Q: What does vdW-DF give for In5N4P [R3m]?
A: The theoretical energy gap is 0.0 eV.

Q: What does RS-DDH give for Mg2ZrPbO6 [R3] (biaxial ε_∥ = +3%, (0001) plane)?
A: The theoretical energy gap is 4.0 eV.

Experiment gives Bi2O3 (α, monoclinic, P21/c) a band gap of 2.8 eV.
Task: estimate the GW (G0W0 from r2SCAN) result for epsilon-Bi2O3 [Pccn].
Answer: theoretical energy gap 3.3 eV

Q: What does DD-r2SCANH give for CaB4O7 [Cmcm] (+2.4% biaxial strain in the (001) plane)?
A: The theoretical energy gap is 10.2 eV.

Task: estimate the HSE06 result for HfZr3O8 [R-3m].
Answer: theoretical energy gap 5.1 eV

Q: What does r2SCAN0 give for B4NP2As [P3m1]?
A: The theoretical energy gap is 1.4 eV.

Q: What does OFR2 give for Ta2TiSi2C5 [P3m1]?
A: The theoretical energy gap is 0.0 eV.

Q: What does HSE06 give for TlMgSbBr6 [P312]?
A: The theoretical energy gap is 3.4 eV.

Q: What does N12-SX give for CsOsBr6 [R-3m] (pressure: 4 GPa)?
A: The theoretical energy gap is 0.7 eV.

Task: estimate the HSEsol result for Cu8In2SnPbSb4 [Cmmm] (using the Au8In2SnPbSb4 cell parameters).
Answer: theoretical energy gap 0.0 eV

Q: What does LDA give for WCr4Al [F-43m]?
A: The theoretical energy gap is 0.0 eV.

In experiments on unstrained HfSe2 (P-3m1), the band gap is 1.1 eV.
Q: What does r2SCAN+D3(BJ) give for CdI2-type HfSe2 (ε_[0001] = +3%, uniaxial)?
A: The theoretical energy gap is 0.8 eV.

Q: What does HLE17 give for CSe2 [Pnma] (pressure: 2 GPa)?
A: The theoretical energy gap is 2.1 eV.

Q: What does HSE06+D3(BJ) give for ZrTaSnS6 [Cm] (-0.5% biaxial strain in the (001) plane)?
A: The theoretical energy gap is 0.0 eV.

Q: What does PBEsol+DMFT give for WMoSTe3 [P3m1]?
A: The theoretical energy gap is 0.0 eV.

Task: estimate the r2SCAN result for WCrCo [Imma].
Answer: theoretical energy gap 0.0 eV